At the HSE06 level, BaFe2Ga5 (space group Immm, #71) shows a net spin moment of 0.69 μ_B/atom.
At the PET-OMAD-S (machine-learned potential) level, CuAu-type CuInS2 (ε_biax = -0.8% in the (001) plane) shows a cell volume per atom of 20.7 Å3/atom. Measurements on unstrained CuInS2 (I-42d) find a volume of 21.04 Å³/atom (diffraction).
At the PBEsol level, ordered In0.625Ga0.375P0.5As0.5 (space group Cm, #8) (ε_biax = +0.5% in the (010) plane) shows a total energy per atom referenced to zero strain of 0.472 meV atom⁻¹ and a mean in-plane stress σ∥ (positive = tensile) of 0.662 GPa.
At the HSE06 level, Nb3AlN2 (space group P63/mmc) shows a DOS within ~0.4 eV of EF of 0.475 states/eV per atom.